HfTeSe (P-3m1) by PBE+D3(BJ) -> lattice constant a 3.779 Å, lattice constant c 25.50 Å, density 8.110 g/cm³, mean distance to the nearest neighbour 2.768 Å, shortest distance from Se to its first shell of neighbours 2.678 Å, longest distance from Se to its first shell of neighbours 2.684 Å
NbAs₂ (niobium diarsenide) (C2/m, No. 12) by PBE -> lattice constant a 9.436 Å, lattice constant b 3.410 Å, lattice constant c 7.866 Å, density 7.313 g/cm³, mean distance to the nearest neighbour 2.627 Å, β of the conventional cell 119.4 °; vs measured: a = 9.402, b = 3.395, c = 7.821 Å (powder X-ray diffraction, on the paper's own axes), density 7.41 g/cm³ (monoclinic)
RbBe2BO3F2 (R32), -2% uniaxial strain along [0001] by PBEsol -> lattice constant a 4.454 Å, lattice constant c 19.47 Å, density 2.982 g/cm³, mean distance to the nearest neighbour 1.605 Å, shortest distance from Rb to its first shell of neighbours 2.817 Å, longest distance from Rb to its first shell of neighbours 2.817 Å; vs measured: unstrained RbBe2BO3F2 (R32): a = 4.434, c = 19.758 Å (single crystal, X-ray diffraction)
ordered Hf₀.₂₅Zr₀.₂₅Ti₀.₅O₂ (Pm, No. 6) by PBEsol -> lattice constant a 5.621 Å, lattice constant b 3.354 Å, lattice constant c 7.197 Å, density 6.433 g/cm³, mean distance to the nearest neighbour 1.970 Å, β of the conventional cell 110.1 °